Within r2SCAN+rVV10, Cs2PtIn4 (I4/mmm) is found to have a volume of 42.1 Å³/atom.
Tl4BrCl3 (Im-3m) was studied in r2SCAN+rVV10, where its volume equals 28.2 Å³/atom.
Mg15Ti16RuO48 (R3) was studied in r²SCAN, where its volume equals 10.2 Å³/atom.
Hf2GeSb (P63/mmc) was studied in r²SCAN, where its volume equals 22.0 Å³/atom.
CsScTe2 (C2/c) was studied in r²SCAN, where its volume equals 46.4 Å³/atom.
MgBeC (P63/mmc) was studied in r²SCAN, where its volume equals 9.5 Å³/atom.
Within HSEsol, Cs2InAlF6 (Fm-3m) is found to have a volume of 17.9 Å³/atom.
Within r²SCAN, In3Ga4Al5As12 (I-4) is found to have a volume of 24.1 Å³/atom.
IrO3 (Im-3) was studied in r²SCAN, where its volume equals 11.5 Å³/atom.
Sr9Bi2Te6 (P-4m2) was studied in r2SCAN+rVV10, where its volume equals 38.4 Å³/atom.
Within r²SCAN, MnAuSe2 (P63/mmc) is found to have a volume of 23.4 Å³/atom.
Hg2Hf2Zr2N3 (P-3m1) was studied in r²SCAN, where its volume equals 15.1 Å³/atom.
CsCl-type ZrCo was studied in r²SCAN, where its volume equals 16.5 Å³/atom. When it is measured, the volume is 16.29 Å³/atom (diffraction).
Bi4Co6O19 (I23) was studied in r²SCAN, where its volume equals 10.8 Å³/atom.
Within r²SCAN, Cd4ZnTe2Se3 (R3m) is found to have a volume of 30.0 Å³/atom.
Mg2NCl (R-3m) was studied in r²SCAN, where its volume equals 13.9 Å³/atom.
Fe(NO3)2 (P21/c) was studied in r2SCAN+U+rVV10, where its volume equals 10.9 Å³/atom.
ScInHfO5 (Pnma) was studied in HSE, where its volume equals 12.5 Å³/atom.
Within LDA, Ni2Sn5 (I4/mmm) is found to have a volume of 20.4 Å³/atom.
Within r²SCAN, RbSr6InNb16O32 (Pm) is found to have a volume of 13.9 Å³/atom.
BaThNb4Si4C2 (P4/mmm) was studied in r²SCAN, where its volume equals 18.1 Å³/atom.
Ni2CuAl (Pmma) was studied in r²SCAN, where its volume equals 11.2 Å³/atom.
GaRhSe3 (R3m) was studied in r2SCAN+rVV10, where its volume equals 21.8 Å³/atom.
Ta8Au3C4 (P-3m1) was studied in r²SCAN, where its volume equals 14.6 Å³/atom.